Calculated properties

W2SnS5Se, sheet / HSE06@PBE / calculated energy band gap: 0.76 eV
ε-molybdenum trioxide, -0.8% uniaxial strain along [010] / rVV10 / strain energy per atom: 0.529 meV/atom / σ_uniaxial (tensile > 0): -1.646 GPa
Li2LaIn (space group Fm-3m) / SCAN / formation energy: -0.44 eV/atom
sulvanite (Cu3VS4) / MACE-MPA-0+D3(BJ) (machine-learned potential) / volume per atom: 18.8 A^3/atom; vs expt.: volume 19.59 Å³/atom (diffraction)
Fe2P-type Pd2Ge, +1.5% biaxial strain in the (10-10) plane / DFT (PBEsol) / density of states within about 0.2 eV of the Fermi energy: 0.244 states/eV per atom / strain energy per atom: 3.475 meV/atom / average in-plane stress (tensile positive): 2.451 GPa
w-boron nitride / DFT (PBE) / calculated density: 3.457 g/cm³ / average distance from each atom to its closest neighbor: 1.566 Å / a-axis length: 2.554 Å / unit cell dimension c: 4.222 Å / average B-site bond length (4 nearest neighbors): 1.570 Å; vs expt.: density 3.48 g/cm³ (wurtzite, 300 K), a = 2.55, c = 4.213 Å (w-BN, 298 K, X-ray structural analysis)
magnesium tin oxide (MgSnO2) (space group P2_1/m), -0.5% uniaxial strain along [010] / revPBE+D3(BJ) / hole effective mass (harmonic mean over directions): 1.145 m₀ / strain energy per atom: 0.097 meV/atom / σ_uniaxial (tensile > 0): -0.299 GPa
intermetallic NiCuAl2 (space group P4/mmm) / DFT-LDA (remark: without LO-TO splitting) / highest-frequency Γ mode without LO–TO splitting: 368 1/cm
scandium aluminum nitride (ScAlN2) (space group R-3m), +2% uniaxial strain along [11-20] / optB88-vdW (remark: doubtful) / m_e*: 0.40 m₀
intermetallic InGa (space group Aem2), +2.4% uniaxial strain along [001], other dimensions held / r2SCAN meta-GGA / calculated energy band gap: 0.00 eV
antifluorite lithium oxide / DFT (PBEsol) / calculated density: 2.058 g/cm³ / average distance from each atom to its closest neighbor: 1.986 Å / a-axis length: 4.585 Å / average O-site bond length (8 nearest neighbors): 1.986 Å; vs expt.: density 2.013 g/cm³ (given as specific gravity), a = 4.611 Å (anti-fluorite, 298 K)
TiNbAlC (space group P63mc) / PET-MAD-S 1.6 (machine-learned potential) / volume per atom: 14.1 A^3/atom
nickel (Ni) (space group Fm-3m), -0.75% biaxial strain in the (001) plane / DFT (PBE) / magnetic moment: 0.65 μ_B/atom; vs expt.: unstrained Ni (Fm-3m): saturation moment per atom 0.62 μB (experimental value quoted from the CRC Handbook)
Mg3MnSi2O8 (space group P2_1/c) / PBE+U / highest spin moment of any atom: 4.620 Bohr magnetons
cadmium chloride (CdCl2) (space group R-3m), +1% uniaxial strain along [11-20] / PBE+D3(BJ) / unit cell dimension c: 17.41 Å / calculated density: 4.044 g/cm³ / average distance from each atom to its closest neighbor: 2.647 Å / shortest Cl–X distance (X in the first shell): 2.647 Å / first-shell Cl bond distance (max.): 2.663 Å / mean transverse normal strain: -0.336 %; vs expt.: unstrained CdCl2 (C19, R-3m): a = 3.86, c = 17.5 Å; unstrained CdCl2 (R-3m): density 4.05 g/cm³ (given as relative density)
cadmium zinc oxide (CdZnO2) (space group P3m1), -1.5% biaxial strain in the (0001) plane, other dimensions held / HSE06 hybrid DFT / calculated energy band gap: 0.81 eV